{"compound": "SnAl₂GaCo₄", "space_group": "Pmmm, orthorhombic", "method": "HSE06 hybrid DFT", "remark": "doubtful", "V/N [Å3/atom]": 12.6}
{"compound": "FeRuHfSi", "space_group": "Imm2, orthorhombic", "method": "HISS", "V/N [Å3/atom]": 13.5}
{"compound": "CrMo₄", "space_group": "P-1, triclinic", "method": "r2SCAN meta-GGA", "V/N [Å3/atom]": 14.8}
{"compound": "LGSe", "space_group": "P-4m2, tetragonal", "method": "HSE06 hybrid DFT", "V/N [Å3/atom]": 23.1, "lab value": "LiGaSe2 (Pna21): volume = 22.98 Å³/atom (diffraction)"}
{"compound": "mercuric sulfide", "space_group": "Pmmn, orthorhombic", "method": "PET-OMat-S (machine-learned potential)", "V/N [Å3/atom]": 29.7, "lab value": "HgS (F-43m): volume = 25.05 Å³/atom (diffraction)"}
{"compound": "MnAlSn", "space_group": "I4mm", "method": "r2SCAN meta-GGA", "V/N [Å3/atom]": 15.2}
{"compound": "GaCu₂Ba", "space_group": "R-3m, rhombohedral", "method": "AM05", "V/N [Å3/atom]": 22.0}
{"compound": "VMoN", "space_group": "P3m1, trigonal", "method": "r2SCAN meta-GGA", "V/N [Å3/atom]": 11.4}